According to PBEsol, TaNb6Co6 [R-3m, rhombohedral] (-0.75% biaxial strain parallel to (10-10)) has a density of states within about 0.4 eV of the Fermi level of 1.038 states/eV per atom, an energy relative to the unstrained cell of 2.392 meV/atom and a mean in-plane stress, positive in tension of -3.466 GPa.
According to PBEsol+DMFT, V2Ti2O7 [Fd-3m, cubic] has a calculated band gap of 1.1 eV.
According to MEAM (force field), Mn2Fe2Ni3 [R3m, rhombohedral] has a bulk modulus of 166 GPa.
According to rVV10, C4N5S3 [P-1] (at 1 GPa) has a calculated band gap of 0.0 eV.
According to r²SCAN, MgSc4Al5 [P4/mmm, tetragonal] (-1.5% biaxial strain parallel to (001)) has a volume of 19 Å³/atom.
At the r2SCAN+SOC level, CdSn4S2Te3 [I4/mmm, tetragonal] shows a density of states within about 0.2 eV of the Fermi level of 0.216 states/eV per atom.
According to PBEsol, LiCo2SbSe4 [I-42m, tetragonal] (-0.5% biaxial strain parallel to (001)) has a density of states within about 0.2 eV of the Fermi level of 0.827 states/eV per atom, an energy relative to the unstrained cell of 0.114 meV/atom and a mean in-plane stress, positive in tension of -0.189 GPa.
At the PBEsol level, Pb4SnSTe4 [I4/mmm, tetragonal] (-0.8% uniaxial strain parallel to [001]) shows a volume of 31 Å³/atom.
At the HSE06 level, calcium zirconate [Amm2, orthorhombic] (in the PbZrO3 lattice) shows an onset of strong absorption (10 per μm) of 6.154 eV, a reflectance at 589 nm of 9.876 %, a refractive index at 589 nm of 1.917, an extinction coefficient at 589 nm of 0.000, a refractive index at 193 nm of 2.657 and an extinction coefficient at 193 nm of 0.271. In the lab, unstrained CaZrO3 (orthorhombic perovskite, Pnma) shows a refractive index of 2.05 (at 589 nm, least principal value).
According to M06-SX, InGa5Te3Se3 [Cm, monoclinic] (+0.5% biaxial strain parallel to (001)) has a calculated smallest direct gap of 1.800 eV.
According to rev-vdW-DF2, TiRuAl [Amm2] (-1.5% uniaxial strain along [001]) has a volume of 15 Å³/atom.
At the PET-MAD-S 1.6 (machine-learned potential) level, Sr2RuAgZn6 [C2/m] shows a volume of 22 Å³/atom.
According to r²SCAN, HfAu5Zn4 [P4/mmm, tetragonal] (-1% biaxial strain parallel to (001)) (remark: doubtful) has an energy relative to the unstrained cell of 1.193 meV/atom.
According to rVV10, C18H16Cl2N4Pd [P-1, triclinic] (under 2 GPa pressure) has a volume of 9 Å³/atom. In the lab, C18H16Cl2N4Pd (P-1) at ambient pressure shows a volume of 10.46 Å³/atom (100 K, diffraction).
According to SevenNet-0 (machine-learned potential), VMnFeGa [F-43m, cubic] has a volume of 12 Å³/atom.
At the TM level, Fe6PtPdNi2 [P4mm, tetragonal] (-4.5% biaxial strain parallel to (001)) shows a calculated band gap of 0.0 eV.
According to PET-OMat-S (machine-learned potential), BaPd2Sb2 [C2/m] (at 3 GPa) has a volume of 24 Å³/atom.
At the r²SCAN level, Ta7Cu6 [R-3m, rhombohedral] (under biaxial strain of +1.5% in the (0001) plane, other dimensions fixed) shows a density of states within about 0.4 eV of the Fermi level of 0.737 states/eV per atom and a mean in-plane stress, positive in tension of 6.517 GPa.
According to SevenNet-0 (machine-learned potential), ZnIrF6 [R-3, rhombohedral] has a bulk modulus of 19 GPa.
According to mTASK, Na2SrSe2 [P-3m1] (+2% biaxial strain in the (11-20) plane) (remark: doubtful) has an electron effective mass of 0.69 m_e.
At the TM level, Mo3S2Te4 [P3m1, trigonal] (in the Sn3S2Te4 lattice) shows a calculated band gap of 0.0 eV.
According to PET-OMAD-S (machine-learned potential), Cs2AgGeBr5Cl [I4mm] has a shear modulus (Hill average) of 11.94 GPa, a Young's modulus (Hill average) of 31.47 GPa, an elastic constant C11 of 43.20 GPa, an elastic constant C12 of 23.10 GPa, an elastic constant C13 of 20.61 GPa and an elastic constant C33 of 44.95 GPa.
According to r²SCAN, Ti4TaCrSi4 [P3m1] has a magnetic moment of 0.4 μB/atom.
At the LAK level, Cu2Sn [P63/mmc] shows a density of states within about 0.2 eV of the Fermi level of 0.252 states/eV per atom.
At the HSE06 level, Sc5Co4Sn [P4/mmm, tetragonal] (remark: doubtful: it relaxed to a cell whose proportions differ from the given one's by over 8%) shows a magnetic moment of 0.2 μB/atom.
At the MACE-MPA-0 (machine-learned potential) level, Ru2Rh4Ni5 [P-1, triclinic] shows a lowest optical phonon at the zone centre (negative if imaginary) of 108.6 cm⁻¹.
At the r²SCAN level, Cr5W4 [P-3m1, trigonal] shows a formation energy of 0.2 eV/atom.
At the PBEsol level, ThSnTe3 [P2_1/m, monoclinic] shows a formation energy of -0.8 eV/atom.
At the SCAN+rVV10 level, PdZnO2 [R-3m, rhombohedral] (+5.4% [1-100]/[0001] shear strain) shows a density of states within about 0.2 eV of the Fermi level of 0.660 states/eV per atom and a mean Fermi velocity of 3.802 10⁵ m/s.
At the HSE06 level, RhPtAg2Al4 [P4mm, tetragonal] shows a volume of 15 Å³/atom.
According to MACE-MPA-0 (machine-learned potential), YAu2Sn [Fm-3m, cubic] has a volume of 22 Å³/atom.
At the PET-OMat-S (machine-learned potential) level, NiSn4 [P3_121, trigonal] (in the IrSn4 lattice) shows a bulk modulus of 53 GPa.